DFT results

Within PET-OMat-S (machine-learned potential), V₂FeAu intermetallic (space group P4/mmm) is found to have an elastic constant C44 of 62.56 GPa and a Poisson's ratio (Hill average) of 0.408.
L12 Pt₃Ga was studied in DFT-PBEsol, where its elastic constant C44 equals 112.4 GPa, its Poisson's ratio (Hill average) equals 0.332, its longitudinal speed of sound in a polycrystal equals 4.511 km/s, its transverse speed of sound in a polycrystal equals 2.261 km/s and its elastic Debye temperature equals 308.1 K.
Si₃As₄ (space group P6₃/m) was studied in PET-OMat-S (machine-learned potential), where its elastic constant C44 equals 22.88 GPa, its Poisson's ratio (Hill average) equals 0.340, its longitudinal speed of sound in a polycrystal equals 4.503 km/s, its transverse speed of sound in a polycrystal equals 2.216 km/s and its elastic Debye temperature equals 251.6 K.
Within PET-OMat-S (machine-learned potential), CaZn₉Co₂ intermetallic (space group P6/mmm) (remark: doubtful: it relaxed to a cell whose proportions differ from the given one's by over 8%) is found to have an elastic constant C44 of 37.74 GPa, a Poisson's ratio (Hill average) of 0.302, a longitudinal speed of sound in a polycrystal of 3.599 km/s, a transverse speed of sound in a polycrystal of 1.917 km/s and an elastic Debye temperature of 253.4 K.
Within DFT-PBE, elemental rhodium is found to have an elastic constant C44 of 185.6 GPa, a Poisson's ratio (Hill average) of 0.251, a longitudinal speed of sound in a polycrystal of 6.164 km/s, a transverse speed of sound in a polycrystal of 3.553 km/s and an elastic Debye temperature of 486.7 K. In the lab, it shows a C44 of 184 GPa (fcc, 300 K), a Poisson's ratio of 0.26 (fcc), a longitudinal speed of sound of 6.194 km/s (298 K), a transverse speed of sound of 3470 m/s, or 3.47 km/s and a Debye temperature of 480 K (low-temperature value).
Within optB88-vdW, bcc strontium is found to have an elastic constant C44 of 14.90 GPa and a Poisson's ratio (Hill average) of 0.259. In the lab, Sr (fcc, Fm-3m) shows a Poisson's ratio of 0.28 (polycrystal, derived from measured elastic moduli).
FeCoPd₂ intermetallic (space group I4̄m2) was studied in EAM (force field), where its elastic constant C44 equals 84.92 GPa and its Poisson's ratio (Hill average) equals 0.370.
Pt₆ZnAl intermetallic (space group P4/mmm) was studied in MACE-MPA-0 (machine-learned potential), where its elastic constant C44 equals 102.5 GPa.
GeSSe (space group P3m1) was studied in PBE+D3, where its elastic constant C44 equals 8.48 GPa and its Poisson's ratio (Hill average) equals 0.268.
Within PET-OMat-S (machine-learned potential), ScInAl2N4 (space group P4/mmm) is found to have an elastic constant C44 of 170.1 GPa, a Poisson's ratio (Hill average) of 0.226, a longitudinal speed of sound in a polycrystal of 8.559 km/s, a transverse speed of sound in a polycrystal of 5.093 km/s and an elastic Debye temperature of 763.9 K.
Within PET-MAD-S 1.6 (machine-learned potential), the lithium silver iodide Li₄AgI₅ (space group R3̄m) is found to have an elastic constant C44 of 13.83 GPa, a Poisson's ratio (Hill average) of 0.245, a longitudinal speed of sound in a polycrystal of 3.039 km/s, a transverse speed of sound in a polycrystal of 1.766 km/s and an elastic Debye temperature of 193.7 K.
bcc vanadium metal was studied in DFT-PBEsol, where its elastic constant C44 equals 21.56 GPa, its Poisson's ratio (Hill average) equals 0.416, its longitudinal speed of sound in a polycrystal equals 6.127 km/s, its transverse speed of sound in a polycrystal equals 2.325 km/s and its elastic Debye temperature equals 334.4 K. In experiments on it, the C44 is 43.1 GPa (bcc, single crystal), the Poisson's ratio is 0.36 (commercial-purity metal), the longitudinal speed of sound is 6.017 km/s (polycrystal, ultrasonic), the transverse speed of sound is 2780 m/s (bcc) and the Debye temperature is 399 K (calorimetric, limit T to 0 K).
Within SevenNet-l3i5 (machine-learned potential), CdHg3Zn2S6 (space group P3m1) is found to have an elastic constant C44 of 14.39 GPa, a Poisson's ratio (Hill average) of 0.365, a longitudinal speed of sound in a polycrystal of 3.614 km/s, a transverse speed of sound in a polycrystal of 1.666 km/s and an elastic Debye temperature of 192.2 K.
the scandium indium oxide ScInO₃ (space group R3c) was studied in MACE-MPA-0+D3(BJ) (machine-learned potential), where its elastic constant C44 equals 74.12 GPa, its Poisson's ratio (Hill average) equals 0.311, its longitudinal speed of sound in a polycrystal equals 6.929 km/s, its transverse speed of sound in a polycrystal equals 3.628 km/s and its elastic Debye temperature equals 522.1 K.
Within MACE-MPA-0 (machine-learned potential), rutile germanium(IV) oxide is found to have an elastic constant C44 of 138.6 GPa, a Poisson's ratio (Hill average) of 0.238, a longitudinal speed of sound in a polycrystal of 7.955 km/s, a transverse speed of sound in a polycrystal of 4.666 km/s and an elastic Debye temperature of 721.5 K. Experiment gives it a C44 of 161.5 GPa (rutile structure, 298 K), a Poisson's ratio of 0.26 (tetragonal), a longitudinal speed of sound of 8.56 km/s (rutile, 298 K), a transverse speed of sound of 4.9 km/s (rutile, 298 K) and a Debye temperature of 773.3 K (rutile, 293 K, from elastic constants, Hill average of single-crystal elastic constants, ultrasonic pulse).
the titanium tantalum carbide Ti₄TaC₅ (space group I4/mmm) was studied in MACE-MPA-0 (machine-learned potential), where its elastic constant C44 equals 189.3 GPa, its Poisson's ratio (Hill average) equals 0.205, its longitudinal speed of sound in a polycrystal equals 9.133 km/s, its transverse speed of sound in a polycrystal equals 5.565 km/s and its elastic Debye temperature equals 838.8 K.
Within MACE-MPA-0 (machine-learned potential), TaSiC₂ (space group P3m1) is found to have an elastic constant C44 of 41.48 GPa.
the copper lead oxide Cu₅Pb₂O₆ (space group P3̄1m) was studied in SevenNet-0 (machine-learned potential), where its elastic constant C44 equals 10.71 GPa, its Poisson's ratio (Hill average) equals 0.447, its longitudinal speed of sound in a polycrystal equals 3.805 km/s, its transverse speed of sound in a polycrystal equals 1.179 km/s and its elastic Debye temperature equals 166.2 K.
ordered CdSe₀.₂₅Te₀.₇₅ (space group P4̄m2) was studied in MACE-MPA-0 (machine-learned potential), where its elastic constant C44 equals 17.70 GPa, its Poisson's ratio (Hill average) equals 0.343, its longitudinal speed of sound in a polycrystal equals 3.056 km/s, its transverse speed of sound in a polycrystal equals 1.493 km/s and its elastic Debye temperature equals 152.5 K.
Within PET-OMat-S (machine-learned potential), the palladium platinum silicide PdPtSi (space group P6̄2m) is found to have an elastic constant C44 of 75.70 GPa, a Poisson's ratio (Hill average) of 0.374, a longitudinal speed of sound in a polycrystal of 4.571 km/s, a transverse speed of sound in a polycrystal of 2.053 km/s and an elastic Debye temperature of 281.1 K.
Within SevenNet-l3i5 (machine-learned potential), Zr₂NO (space group R3̄m) is found to have an elastic constant C44 of 87.08 GPa.
the ruthenium iron silicide RuFe₃Si₄ (space group R3) was studied in DFT-PBE, where its elastic constant C44 equals 121.0 GPa.
ordered Cd₀.₈Hg₀.₂S (space group I4̄) was studied in Stillinger-Weber (force field), where its elastic constant C44 equals 42.90 GPa.
Al₂NP (space group R3m) was studied in BLYP, where its elastic constant C44 equals 56.89 GPa.